optB88-vdW run on gamma-P3N5 (space group #44), -1.2% uniaxial strain along [001] finished: volume per atom = 9.3 Å^3/atom; vs lab value: unstrained P3N5 (Imm2): volume 9.25 Å³/atom (diffraction)
PBE+D3(BJ) run on Bi1 F10 P1 (space group #2) finished: volume per atom = 15.1 Å^3/atom
PET-OMat-S+D3(BJ) (machine-learned potential) run on Na3AlP2 (sodium aluminum phosphide) (space group #15) finished: volume per atom = 21.1 Å^3/atom; vs lab value: Na3AlP2 (Ibam): volume 22.63 Å³/atom (diffraction)
DFT-PBEsol run on Pd2MnNiO4 (space group P2/m) finished: volume per atom = 10.6 Å^3/atom
PET-OMat-S+D3(BJ) (machine-learned potential) run on CdHgTe2 (cadmium mercury telluride) (space group #156) finished: volume per atom = 34.9 Å^3/atom
PET-MAD-S 1.6 (machine-learned potential) run on WP2 (space group C2/m) finished: volume per atom = 14.7 Å^3/atom; vs lab value: volume 14.60 Å³/atom (diffraction)
DFT-PBE run on Sc5InN6 (space group Cmmm) finished: volume per atom = 11.8 Å^3/atom
DFT-PBEsol run on monoclinic Co3Se4 finished: volume per atom = 15.3 Å^3/atom; vs lab value: volume 16.29 Å³/atom (diffraction)
SevenNet-l3i5+D3(BJ) (machine-learned potential) run on Cd3 Hg1 S2 Se2 (space group #156), +2% biaxial strain in the (0001) plane finished: volume per atom = 27.7 Å^3/atom
PBE+D3(BJ) run on cubic CsHgCl3 (space group Pm-3m), +1.5% uniaxial strain along [110] finished: volume per atom = 30.4 Å^3/atom; vs lab value: unstrained CsHgCl3 (Pm-3m): volume 32.20 Å³/atom (diffraction)
PET-OMAD-S (machine-learned potential) run on Cd3ZnTe4 (cadmium zinc telluride) (space group #8), -1.5% biaxial strain in the (001) plane finished: volume per atom = 32.2 Å^3/atom
DFT-PBEsol run on Cd3 S1 Se3 Zn1 (space group #8), +1% biaxial strain in the (001) plane finished: volume per atom = 26.0 Å^3/atom
DFT-r2SCAN run on rock-salt SnS (space group #225) finished: volume per atom = 24.4 Å^3/atom; vs lab value: volume 24.39 Å³/atom (diffraction)
DFT-r2SCAN run on ZrSi5Ge6 (space group C2) finished: volume per atom = 22.7 Å^3/atom
MACE-MPA-0 (machine-learned potential) run on InGaSb2 (indium gallium antimonide) (space group #156) finished: volume per atom = 32.9 Å^3/atom
DFT-PBE run on C5 Pb1 Si4 (space group #160) finished: volume per atom = 12.0 Å^3/atom
SevenNet-0 (machine-learned potential) run on Ni3Au3Al2 intermetallic (space group #160), at 20 GPa finished: volume per atom = 13.0 Å^3/atom
DFT-PBEsol run on Ge1 O4 Si1 (space group #65), at 3 GPa finished: volume per atom = 8.5 Å^3/atom
DFT (LDA) run on cubic BaTiO3 (space group #221), -2% uniaxial strain along [001] finished: volume per atom = 12.2 Å^3/atom; vs lab value: unstrained BaTiO3 (Pm-3m): volume 13.61 Å³/atom (diffraction)
PET-MAD-S 1.6 (machine-learned potential) run on Li2AgNbO4 (lithium silver niobium oxide) (space group #187), at 8 GPa finished: volume per atom = 11.8 Å^3/atom
DFT-PBE run on KLaWO4 (potassium lanthanum tungsten oxide) (space group #107) finished: volume per atom = 14.3 Å^3/atom
PET-OMAD-S (machine-learned potential) run on Li6In5Al intermetallic (space group #156), at 5 GPa finished: volume per atom = 16.9 Å^3/atom
DFT (LDA) run on C1 Ge1 Si1 Sn1 (space group #156) finished: volume per atom = 17.3 Å^3/atom
PBE+D3(BJ) run on CuBi2AlSe5 (copper bismuth aluminum selenide) (space group #156) finished: volume per atom = 23.8 Å^3/atom
DFT-PBEsol run on Ta2O5 (tantalum oxide) (space group #65), at 5 GPa finished: volume per atom = 13.5 Å^3/atom; vs lab value: Ta2O5 (Pmmm) at ambient pressure: volume 12.73 Å³/atom (diffraction)
DFT-PBE run on Ag2 Br1 Cl1 (space group #166) finished: volume per atom = 23.5 Å^3/atom
SevenNet-0 (machine-learned potential) run on Pb2HfRuO6 (lead hafnium ruthenium oxide) (space group #123) finished: volume per atom = 13.6 Å^3/atom
PBE+U run on TlCrV2O8 (thallium chromium vanadium oxide) (space group #11) finished: volume per atom = 15.1 Å^3/atom
MACE-MPA-0 (machine-learned potential) run on CeB6 (cerium boride) (space group #221) finished: volume per atom = 10.0 Å^3/atom; vs lab value: volume 10.11 Å³/atom (100 K, diffraction)
DFT-PBE run on bcc Fe (space group #229) finished: volume per atom = 11.4 Å^3/atom; vs lab value: volume 11.64 Å³/atom (10 K, diffraction)
MACE-MPA-0+D3(BJ) (machine-learned potential) run on CaBi2SnO6 (space group R-3), -1.5% biaxial strain in the (0001) plane finished: volume per atom = 14.8 Å^3/atom
MACE-MPA-0 (machine-learned potential) run on PbTi2HfO6 (lead titanium hafnium oxide) (space group #123) finished: volume per atom = 11.8 Å^3/atom